Compound  Symmetry  Case  Functional  Remark  Result  expt.
O₁₃Rb₂V₅  #107  -  r2SCAN meta-GGA  -  magnetization M 0.05 μB per atom  -
Ge2SiN4  Pm  +1.2% shear strain between [001] and [010]  DFT (PBEsol)  -  calculated Eg (direct) 2.819 eV  -
Pt2Si  P63/mmc  at 6 GPa  PET-OMat-S (machine-learned potential)  -  cell volume per atom 14.7 Å3/atom  Pt2Si (I4/mmm) at ambient pressure: volume = 15.49 Å³/atom (diffraction)
CrN₂Ti  #194  with the lattice vectors of CrMoN₂  DFT (PBEsol)  -  electronic density of states near the Fermi level (within about 0.2 eV) 0.766 states/eV per atom; spin polarization near the Fermi level -24.99 %; maximum local spin moment 0.240 μB  -
CoGe₂Ni₃Si₂  #99  under uniaxial strain of -0.8% in the [001] direction  SevenNet-0 (machine-learned potential)  -  cell volume per atom 12.4 Å3/atom  -
MoP (molybdenum phosphide)  #225  -  revTPSS  -  calculated energy band gap 0.00 eV  MoP (P-6m2): band gap = 0 eV (a metal, no gap)
NaTlO  P63mc  +1% biaxial strain in the (0001) plane  GW (G0W0 from PBE)  -  calculated Eg (direct) 2.079 eV  -
CaO₃Sr₂  #164  -2.4% isotropic strain within the (0001) plane  DFT (PBE)  -  lowest optical-branch frequency at the BZ center (negative for an imaginary mode) 97.35 cm-1; direction-averaged optical dielectric constant 3.836; direction-averaged n(0) 1.958; optical anisotropy Δn (ne − no) 0.021  -
Na3V6N11  P4bm  -2% uniaxial strain along [100]  r2SCAN+D3(BJ)  -  cell volume per atom 13.5 Å3/atom  -
zinc-blende ZnSe  #216  -  GW (G0W0 from LDA)  -  calculated Eg (direct) 2.010 eV  band gap = 2.7 eV (zincblende, 298 K)
In₂SSe  #186  -  GW (G0W0 from PBE)  -  calculated Eg (direct) 1.207 eV  -
diamond (carbon)  -  under uniaxial strain of +3% in the [001] direction  DFT (PBE)  without LO-TO splitting  highest optical phonon frequency at Γ 1266 cm-1  unstrained C (diamond, Fd-3m): highest zone-centre phonon = 1332 cm⁻¹ (single crystal, Raman)
RhRu₅  #12  -  r2SCAN meta-GGA  -  smallest first-neighbour distance of rhodium 2.680 Å; maximum distance from Rh to its first-shell neighbors 2.712 Å  -
O₅RuW  #38  -  r2SCAN meta-GGA  -  electronic density of states near the Fermi level (within about 0.2 eV) 0.234 states/eV per atom  -
AlN₃ScY  #156  -  HSE06 hybrid DFT  -  calculated Eg (direct) 2.240 eV  -
C₂NbTa  #123  -  PET-OMat-S (machine-learned potential)  -  elastic modulus C44 130.4 GPa; Poisson's ratio νH in the Hill approximation 0.266; vL (polycrystal) 6.921 km/s; S-wave velocity of the polycrystalline material 3.910 km/s; Debye temperature (elastic) 576.6 K  -
GeN₈Si₂Sn₃  #6  pressurized to 6 GPa  r2SCAN meta-GGA  doubtful  hole effective mass mh* harmonically averaged over directions 1.554 m₀  -
Fe (iron)  #225  -0.8% isotropic strain within the (001) plane  DFT (PBEsol)  doubtful  theoretical density 9.495 g cm⁻³; average nearest-neighbor distance ⟨dNN⟩ 2.387 Å; smallest first-neighbour distance of iron 2.387 Å; maximum distance from Fe to its first-shell neighbors 2.406 Å; strain perpendicular to the (001) plane 0.805 %  unstrained Fe (cubic): density = 7.87 g/cm³
Cu₃Ni₂  #166  under uniaxial strain of +1% in the [0001] direction  DFT (PBEsol)  -  lattice constant a 2.475 Å; unit-cell parameter c 30.85 Å; theoretical density 9.374 g cm⁻³; average nearest-neighbor distance ⟨dNN⟩ 2.475 Å; smallest first-neighbour distance of copper 2.475 Å; maximum distance from Cu to its first-shell neighbors 2.538 Å  -
Hg₄Se₃Te  #156  with the lattice vectors of Cd₄Se₃Te  HSE06 hybrid DFT  -  calculated energy band gap 0.00 eV  -
CuIr  #187  +1.5% isotropic strain within the (0001) plane  DFT (PBE)  -  cell volume per atom 13.7 Å3/atom  -
RuS2  P63/mmc  -  DFT (PBE)  doubtful: it includes the strain energy of another functional's geometry  ΔEf -0.13 eV atom⁻¹  RuS2 (Pa-3): formation enthalpy = -49.2 kcal/mol (298 K)
FPTa  #65  -  DFT (PBEsol)  -  electronic density of states near the Fermi level (within about 0.2 eV) 0.414 states/eV per atom  -
Al₄Cu₂Ni₃Ru  #156  -  PET-OMat-S (machine-learned potential)  -  cell volume per atom 13.9 Å3/atom  -